Calculated properties

Formula, Symmetry, Case, Theory, Remark, Result, expt.
In4GaSb4As, Imm2, -, SCAN, doubtful: it includes the strain energy of another functional's geometry, alloy formation enthalpy from the Imm2 parent compounds In4GaAs5 and In4GaSb5 21.96 meV per atom, -
tantalum(V) oxide, Pbam, "point defect V(O) (q = 0) (site 3 of 3), 28 atoms/cell", RPBE, -, calculated largest spacing between adjacent energy levels near the Fermi level 1.848 eV; calculated HOMO-LUMO energy gap ΔEHL 1.341 eV, Ta2O5 (phase not stated): band gap = 4.0 eV (n-type)
LaYTa2O8, P2, -, PBE, -, unit cell dimension a 5.242 Å; lattice parameter b 5.671 Å; unit-cell edge length c 5.427 Å, -
In4TeSe2S, R3m, -, PBE+D3(BJ), -, unit cell dimension a 4.078 Å; unit-cell edge length c 49.87 Å, -
NbSe2Br2, P-1, "sheet, 2 layers", HSE06, -, calculated direct band gap 1.886 eV, -
rutile-type magnesium fluoride, -, -, PBE, -, static relative permittivity 6, static permittivity = 5 (bulk value)
molybdic oxide-II, -, -, HSE06@PBE, -, calculated energy band gap 3.3 eV, "MoO3 (Pnma): band gap = 2.8 eV (powder, diffuse reflectance)"
TiSnS4, P-3m1, "point defect V(Sn) (q = 0), pure-element reservoirs, 24-atom supercell", SevenNet-l3i5 (machine-learned potential), doubtful: it includes the strain energy of another functional's geometry, E_form 3.1 eV, -
Ti2CN, Pmmn, "point defect Pb(Ti) (next to 2 C and 4 N), doped with 6.25% lead", r2SCAN, -, density of states within about 0.4 eV of the Fermi energy 0.303 states/eV per atom, -
zinc-blende gallium(III) phosphide, F-43m, -, PBE, -, static relative permittivity 13, "static permittivity = 11.1 (zincblende, 298 K)"
TiGeO4, Cmmm, "(0 1 0) slab, 16.1 Å thick layer", LDA+U, doubtful: it includes the strain energy of another functional's geometry, γ_surf 1.4 J m⁻², -
HfZrTiN3, Imm2, "(010) surface, 4.4 Å film", revPBE, -, vacuum work function 1.7 eV, -
WMoSe4, Cc, "atomically thin sheet, 1-layer-thick film", HSE06@PBE, -, IP 5.3 eV, -
In2SeS, R3m, "sheet, 4 layers", r2SCAN+D3(BJ), -, energy of cleavage 0.3 J m⁻², -
HfZr2CN2, P3m1, "point defect Hf(Zr) (q = 0) (next to 3 C and 3 N), pure-element reservoirs, 24-atom supercell", PET-OMat-S (machine-learned potential), -, E_form -0.1 eV, -
Ge2Al2S5, P-3m1, "atomically thin sheet, 1-layer-thick film", vdW-DF-C09, -, IP 5.4 eV, -
Fe2CoNi, P4/mmm, "(1 1 0) slab, 4.0 Å thick layer", LDA, "doubtful: the cells may differ in a second way, such as a distortion that only some of them made, so their differences needn't come from the stated change", γ_surf 2.5 J m⁻², -
zinc-blende SiGe, -, "(1 1 0) slab, slab thickness 5.9 Å, H-passivated", HSE06@PBE, -, IP 5.0 eV, -
TeSe, C2, "(1 0 0) slab, 5.6 Å thick layer", PBEsol, -, mean nearest-neighbour distance 2.771 Å; film thickness t from the outermost nuclear positions 3.347 Å; minimum atomic pair distance r_min 2.679 Å, -
MgZnTe2, R3m, "(11-20) slab, 6.6 Å thick layer", r2SCAN, -, γ_surf 0.4 J m⁻², -
1T-vanadium disulfide, -, "atomically thin sheet, 4L", r2SCAN+D3(BJ), -, energy of cleavage 0.5 J m⁻², -
HfTaSe2Te2, Pm, -, LDA, -, density of states within about 0.4 eV of the Fermi energy 0.452 states/eV per atom, -
beta-Zr2N2S, -, "point defect V(Zr) (q = 0), pure-element reservoirs, 40-atom supercell", SevenNet-l3i5 (machine-learned potential), -, E_form 10.0 eV, -
PtNiTe2, P-3m1, "(10-10) slab, 10.8 Å thick layer", PBE, -, γ_surf 0.4 J m⁻², -
BiSbSeTe2, -, "point defect V(Te) (q = 0) (site 4 of 4) in a sheet, 20 atoms/cell", r2SCAN, doubtful, CBM depth below vacuum 4.4 eV, -
wolframite InTaO4, P2/c, "neutral Ta-on-In antisite, 24-atom cell, from the pure elements", MACE-MPA-0+D3(BJ) (machine-learned potential), -, E_form -1.6 eV, -
H2MnO2, C2/m, "point defect Co(Mn), substitution level 1/6", LAK, -, calculated HOMO-LUMO energy gap ΔEHL 1.254 eV, -
rock-salt silver(I) chloride, Fm-3m, "point defect Mn(Ag), substitution level 1/16", PBEsol, doubtful, energy of substitution 0.3 eV, -
rock-salt hafnium mononitride, -, "(0 0 1) slab, 6.7 Å thick layer", MACE-MPA-0 (machine-learned potential), -, γ_surf 1.4 J m⁻², -
Mo2Te3Se, -, atomically thin sheet, HSE06, doubtful: this k-mesh is coarse for a metal, vacuum work function 4.4 eV, -
Li4Mg4As3P, P-43m, -, MACE-MPA-0 (machine-learned potential), -, arithmetic mean of the Voigt and Reuss shear moduli 34.81 GPa; VRH-averaged elastic modulus E 86.64 GPa; maximum zone-centre phonon frequency ω_max of the modelled cell 368.2 1/cm; alloy formation enthalpy from the F-43m parent compounds LiMgP and LiMgAs 7.789 meV per atom; Voigt-Reuss-Hill Poisson ratio ν_VRH 0.244; longitudinal wave speed cL in a polycrystal 6.175 km s⁻¹, -
wurtzite GaN, P63mc, "neutral N vacancy, 36-atom cell, Ga-rich", PBE+D3(BJ), doubtful: it includes the strain energy of another functional's geometry, E_form 2.8 eV, -